Computed values

SiGe (space group P3m1, No. 156) (+1.6% biaxial strain in the (0001) plane) was studied in DFT (PBE), where its lattice constant a equals 4.025 Å, its lattice constant c equals 12.92 Å, its density equals 3.690 g/cm³, its mean distance to the nearest neighbour equals 2.425 Å, its shortest distance from Ge to its first shell of neighbours equals 2.430 Å and its longest distance from Ge to its first shell of neighbours equals 2.508 Å.

Within DFT (PBEsol), wurtzite-derived Zn3WN4 is found to have a lattice constant a of 6.496 Å, a lattice constant b of 5.620 Å, a lattice constant c of 5.306 Å, a density of 7.475 g/cm³ and a mean distance to the nearest neighbour of 1.929 Å. Measurements on it find a = 6.56, b = 5.681, c = 5.324 Å (synchrotron powder XRD, on the paper's own axes).

HfPtS2Se2 (space group Pm, No. 6) was studied in PBE+D3(BJ), where its lattice constant a equals 5.789 Å, its lattice constant b equals 3.651 Å, its lattice constant c equals 5.945 Å, its density equals 7.872 g/cm³, its mean distance to the nearest neighbour equals 2.479 Å and its β of the conventional cell equals 90.86 °.

A freestanding sheet of HfTiSe4 (+2% uniaxial strain along a shortest lattice vector) was studied in DFT (PBE), where its lattice constant a equals 3.736 Å, its lattice constant b equals 6.318 Å, its mean distance to the nearest neighbour equals 2.606 Å, its height between the outermost atoms equals 3.143 Å, its shortest distance from Hf to its first shell of neighbours equals 2.661 Å and its longest distance from Hf to its first shell of neighbours equals 2.678 Å.

V3B4 (space group Immm, No. 71) (+1.6% biaxial strain in the (001) plane) was studied in DFT (PBEsol), where its lattice constant a equals 3.013 Å, its lattice constant b equals 3.063 Å, its lattice constant c equals 13.07 Å, its density equals 5.399 g/cm³, its mean distance to the nearest neighbour equals 1.958 Å and its shortest distance from B to its first shell of neighbours equals 1.722 Å. Measurements on V3B4 (Immm) find a = 2.986, b = 3.03, c = 13.18 Å (diffraction, on the paper's own axes). Measurements on unstrained V3B4 (D7b, Mn3B4 type, Immm) find a density of 5.44 g/cm³ (X-ray density).

beta′-TaRu (+2% biaxial strain in the (001) plane) was studied in DFT (PBE), where its lattice constant a equals 3.121 Å, its lattice constant c equals 3.335 Å, its density equals 14.42 g/cm³, its mean distance to the nearest neighbour equals 2.766 Å, its shortest distance from Ta to its first shell of neighbours equals 2.766 Å and its longest distance from Ta to its first shell of neighbours equals 3.335 Å. Experimentally, unstrained TaRu (L1_0, P4/mmm) has a density of 14.83 g/cm³. Experimentally, unstrained TaRu (P4/mmm) has a = 3.02, c = 3.37 Å (diffraction).

Y5Co2Al2 (space group Pbam, No. 55) was studied in DFT (PBE), where its lattice constant a equals 7.081 Å, its lattice constant b equals 14.01 Å and its lattice constant c equals 4.137 Å.

Within DFT (PBEsol), MnB2 (space group P6/mmm) (+1.6% biaxial strain in the (0001) plane) is found to have a lattice constant a of 3.036 Å, a lattice constant c of 2.851 Å, a density of 5.587 g/cm³, a mean distance to the nearest neighbour of 1.922 Å, a shortest distance from Mn to its first shell of neighbours of 2.259 Å and a longest distance from Mn to its first shell of neighbours of 2.259 Å. As measured, unstrained MnB2 (P6/mmm) has a = 3.006, c = 3.038 Å (powder, 300 K, X-ray diffraction). As measured, unstrained MnB2 (hexagonal, P6/mmm) has a density of 5.34 g/cm³ (theoretical density from lattice).

Within PBE+U, Ba2Fe7Cd3O14 (space group C2/m) is found to have a lattice constant a of 11.19 Å, a lattice constant b of 6.231 Å, a lattice constant c of 10.61 Å and a β of the conventional cell of 90.70 °.

BiSbSeTe2 (space group Cm, No. 8) (+1.5% biaxial strain in the (001) plane) was studied in r2SCAN+D3(BJ), where its lattice constant a equals 20.81 Å, its lattice constant b equals 4.318 Å, its lattice constant c equals 7.299 Å, its density equals 6.799 g/cm³, its mean distance to the nearest neighbour equals 2.972 Å and its shortest distance from Te to its first shell of neighbours equals 2.966 Å.

In3Al3PAs5 (space group P3m1, No. 156) (-3% biaxial strain in the (0001) plane) was studied in DFT (LDA), where its lattice constant a equals 3.980 Å, its lattice constant c equals 20.50 Å, its density equals 4.907 g/cm³, its mean distance to the nearest neighbour equals 2.450 Å, its shortest distance from In to its first shell of neighbours equals 2.530 Å and its longest distance from In to its first shell of neighbours equals 2.600 Å.

Within DFT (PBE), SnGeO4 (space group Cmmm, No. 65) is found to have a lattice constant a of 6.527 Å, a lattice constant b of 6.645 Å, a lattice constant c of 3.087 Å, a density of 6.334 g/cm³, a mean distance to the nearest neighbour of 1.952 Å and a shortest distance from O to its first shell of neighbours of 1.909 Å.

Within DFT (PBE), δ3-MoN (+1% uniaxial strain along [0001]) is found to have a lattice constant a of 5.721 Å, a lattice constant c of 5.723 Å, a density of 9.004 g/cm³, a mean distance to the nearest neighbour of 2.152 Å, a shortest distance from Mo to its first shell of neighbours of 2.136 Å and a longest distance from Mo to its first shell of neighbours of 2.235 Å. In experiments on unstrained MoN (P63mc), a = 5.737, c = 5.619 Å (diffraction). In experiments on unstrained MoN (hexagonal), the density is 9.18 g/cm³ (theoretical (full) density).

Eu3Au4Sn4 (space group I-43m, No. 217) was studied in PBE+U, where its lattice constant a equals 8.582 Å.

Within DFT (PBE), MgCo2Sn2S2 (space group C2/m, No. 12) is found to have a lattice constant a of 9.417 Å, a lattice constant b of 5.676 Å, a lattice constant c of 5.604 Å, a density of 5.948 g/cm³, a mean distance to the nearest neighbour of 2.410 Å and a β of the conventional cell of 124.2 °.

Ga3Al2As4Sb (space group R3m) was studied in DFT (PBEsol), where its lattice constant a equals 4.078 Å, its lattice constant c equals 50.03 Å, its density equals 4.732 g/cm³, its mean distance to the nearest neighbour equals 2.473 Å, its shortest distance from Ga to its first shell of neighbours equals 2.455 Å and its longest distance from Ga to its first shell of neighbours equals 2.638 Å.